First-principles data

Q: What does PBEsol give for MgCaRb2As2 (No. 115)?
A: The G_Hill is 14.56 GPa, the Young's modulus E in the Hill approximation is 36.57 GPa, the elastic stiffness coefficient c11 is 53.01 GPa, the elastic stiffness coefficient c12 is 11.25 GPa and the elastic stiffness coefficient c13 is 14.97 GPa.

Task: estimate the vdW-DF-C09 result for MnCu2F6 (No. 12) (remark: doubtful: it includes the strain energy of another functional's geometry).
Answer: ΔH_f -1.90 eV per atom

Task: estimate the MACE-MPA-0 (machine-learned potential) result for GaAu3Ba (No. 107) (remark: without LO-TO splitting).
Answer: highest Γ-point phonon frequency 158 cm⁻¹

Task: estimate the MACE-MPA-0 (machine-learned potential) result for BeSn2Pb3Te6 (No. 12).
Answer: volume 32.3 Å3/atom

Task: estimate the TM result for O1-nickel(IV) oxide (No. 164) (+3.38% shear strain between [11-20] and [1-100]).
Answer: calculated E_g 1.13 eV

Q: What does LDA give for MgRuCo2C (P4/mmm) (-3% biaxial strain in the (001) plane)?
A: The electronic density of states near the Fermi level (within about 0.2 eV) is 0.847 states/eV per atom, the largest atomic spin magnetic moment is 0.000 μ_B, the strain energy is 36.26 meV atom⁻¹ and the average of the two in-plane principal stresses (tension taken as positive) is -19.15 GPa.

Q: What does HSE06 give for Zr6CN4O (No. 5) (+3% biaxial strain in the (001) plane, other dimensions held)?
A: The calculated E_g is 0.00 eV.

Q: What does MACE-MPA-0 (machine-learned potential) give for Zr4N5 (No. 12)?
A: The K_0 is 195 GPa.

Q: What does vdW-DF-cx give for CoFe2La6Ba3 (No. 162)?
A: The calculated E_g is 0.00 eV.

Task: estimate the LDA result for RhNaS2 (No. 164).
Answer: elastic stiffness coefficient c13 44.58 GPa, elastic stiffness coefficient c33 102.6 GPa, elastic stiffness coefficient c44 30.97 GPa, VRH Poisson's ratio 0.284, polycrystalline longitudinal sound velocity 5.327 km s⁻¹ and transverse sound velocity v_t of the polycrystalline aggregate 2.925 km s⁻¹

Task: estimate the AM05 result for RuSc6Se2 (No. 189) (at 12 GPa).
Answer: electronic density of states near the Fermi level (within about 0.2 eV) 0.893 states/eV per atom

Task: estimate the r2SCAN result for Cd3HgZn4S8 (R3m).
Answer: calculated minimum vertical band gap 1.160 eV

Q: What does PBEsol give for Al2Co3Si (No. 164)?
A: The ΔH_f is -0.65 eV per atom.

Q: What does PET-OMat-S (machine-learned potential) give for NiPt4RuSi4 (No. 38)?
A: The G_Hill is 61.31 GPa, the Young's modulus E in the Hill approximation is 166.1 GPa, the VRH Poisson's ratio is 0.354, the polycrystalline longitudinal sound velocity is 4.744 km s⁻¹, the transverse sound velocity v_t of the polycrystalline aggregate is 2.254 km s⁻¹ and the Debye temperature from elastic wave velocities is 309.7 K.

Task: estimate the r2SCAN result for TaNi2YO6 (No. 146) (on the lattice of ScNi2TaO6).
Answer: G_Hill 67.83 GPa, Young's modulus E in the Hill approximation 183.6 GPa, elastic stiffness coefficient c11 312.7 GPa, elastic stiffness coefficient c12 189.1 GPa and elastic stiffness coefficient c13 160.5 GPa

Q: What does BEEF-vdW give for ordered Ga1.5Al1.5N2P (No. 156) (-1.5% uniaxial strain along [11-20])?
A: The calculated E_g is 0.00 eV.

Task: estimate the PET-OMAD-S (machine-learned potential) result for ordered Cd0.2Zn0.8S0.4Te0.6 (No. 8).
Answer: K_0 55 GPa

Task: estimate the HISS result for Co4IrZr (No. 216) (+1.5% uniaxial strain along [001]).
Answer: net magnetization 1.49 μB per atom

Task: estimate the r2SCAN result for AuPtTaMg (No. 99).
Answer: calculated E_g 0.00 eV

Task: estimate the r2SCAN+SOC result for Ti3In (P4/mmm) (remark: doubtful).
Answer: average v_F 2.448 10⁵ m/s

Task: estimate the PBEsol result for NiVLa2O6 (No. 148) (+1% biaxial strain in the (0001) plane) (remark: not the ground state).
Answer: volume 11.6 Å3/atom

Task: estimate the r2SCAN result for AgBC4N4 (silver tetracyanoborate) (No. 215) (-0.8% uniaxial strain along [001]).
Answer: strain energy 0.052 meV atom⁻¹ and uniaxial stress σ (positive in tension) -0.018 GPa

Q: What does r2SCAN give for Sn2SrRb2S4 (No. 12) (+2% biaxial strain in the (001) plane, other dimensions held)?
A: The strain energy is 4.198 meV atom⁻¹ and the average of the two in-plane principal stresses (tension taken as positive) is 1.103 GPa.

Task: estimate the HSE06+D3 result for Hf3S5Se (Cm).
Answer: calculated E_g 1.68 eV
Experiment gives Hf3S5Se (alloy, P-3m1) a band gap of 1.73 eV (300 K, optical absorption edge).

Task: estimate the PBEsol result for a nanosheet of ordered NbS1.5Te0.5 (+1.6% uniaxial strain along a shortest lattice vector) (remark: doubtful).
Answer: work function φ 5.75 eV

Task: estimate the mTASK result for C2N2Te3 (No. 62) (+3.6% biaxial strain in the (100) plane).
Answer: electron band mass 0.70 m_e

Task: estimate the BLYP result for AgTaO3 (Pm-3m) (on the lattice of KTaO3).
Answer: hole effective mass m_h* harmonically averaged over directions 1.676 m_e, G_Hill 87.87 GPa, Young's modulus E in the Hill approximation 226.2 GPa, elastic stiffness coefficient c11 353.6 GPa and elastic stiffness coefficient c12 88.42 GPa

Task: estimate the r2SCAN+rVV10 result for ordered Ge0.75Si0.25C (No. 187) (-2% uniaxial strain along [11-20]).
Answer: mean transverse normal strain 0.365 %

Task: estimate the r2SCAN result for In4NAs2Sb (No. 160) (-2% uniaxial strain along [0001]).
Answer: electronic density of states near the Fermi level (within about 0.2 eV) 0.110 states/eV per atom, strain energy 3.391 meV atom⁻¹ and uniaxial stress σ (positive in tension) -1.916 GPa

Q: What does r2SCAN give for Li2CdSiS2Se2 (Fmm2) (remark: doubtful: two programs disagree under PBEsol)?
A: The lattice parameter c is 11.19 Å.

Task: estimate the r2SCAN+rVV10 result for CAuClSe (No. 63) (-1% biaxial strain in the (010) plane).
Answer: electron band mass 0.82 m_e

Task: estimate the PBEsol result for ZrW2NbC4 (C2/m).
Answer: volume 11.0 Å3/atom